Calculations on ScAgSe2 [P-3m1] with mBEEF yield an average volume per atom of 22.2 A^3/atom. Calculations on TiTaFeRh [F-43m] with r2SCAN yield an average volume per atom of 14.8 A^3/atom. When AsSb (R-3m) is measured, the volume is 25.35 Å³/atom (diffraction). Calculations on AsSb [C2/m] with SevenNet-0 (machine-learned potential) yield an average volume per atom of 27.3 A^3/atom. In experiments on TiAu2 (I4/mmm), the volume is 16.74 Å³/atom (diffraction). Calculations on TiAu2 [I4/mmm] with r2SCAN yield an average volume per atom of 16.9 A^3/atom. With PET-OMat-S (machine-learned potential), we obtain for CsGeTaS5 [P-1] (pressure: 3 GPa) an average volume per atom of 24.5 A^3/atom. In experiments on unstrained V2MoO8 (Cmm2), the volume is 13.18 Å³/atom (diffraction). Calculations on V2MoO8 [Cmm2] (ε_biax = +1% in the (010) plane) with r2SCAN yield an average volume per atom of 13.2 A^3/atom. With LDA, we obtain for TiTe3 [P4/mmm] an average volume per atom of 26.4 A^3/atom. With MACE-MPA-0 (machine-learned potential), we obtain for NaF5 [I41/amd] (remark: doubtful: it relaxed to a cell whose proportions differ from the given one's by over 8%) an average volume per atom of 14.8 A^3/atom. Calculations on BaPd2In5 [Immm] with r2SCAN yield an average volume per atom of 24.5 A^3/atom. With MACE-MPA-0 (machine-learned potential), we obtain for Ti3RuCoCu [I4/mmm] (ordered, space group I4/mmm, 100% unlike pairs) an average volume per atom of 14.2 A^3/atom. Calculations on AgCu4CoSn2 [Pmm2] with r2SCAN yield an average volume per atom of 14.9 A^3/atom. As measured, C6Al2Cl10N2S4 (P-1) at ambient pressure has a volume of 22.63 Å³/atom (293 K, diffraction). With r2SCAN+D4, we obtain for C6Al2Cl10N2S4 [P-1] (pressure: 1.5 GPa) an average volume per atom of 20.1 A^3/atom. As measured, AgGaS2 (I-42d) has a volume of 21.30 Å³/atom (diffraction). With r2SCAN, we obtain for chalcopyrite AgGaS2 an average volume per atom of 21.5 A^3/atom. Measurements on Ca3WO6 (P21/c) find a volume of 12.91 Å³/atom (diffraction). Calculations on double perovskite Ca3WO6 with CHGNet 0.3.0 (machine-learned potential) yield an average volume per atom of 13.3 A^3/atom. In experiments on unstrained Ge (Fd-3m), the volume is 22.64 Å³/atom (298 K, diffraction). With PET-MAD-S 1.6 (machine-learned potential), we obtain for 4H-Ge (under uniaxial strain of +3% in the [0001] direction) an average volume per atom of 23.5 A^3/atom. Calculations on NbW3SSe7 [P3m1] with rev-vdW-DF2 yield an average volume per atom of 20.5 A^3/atom.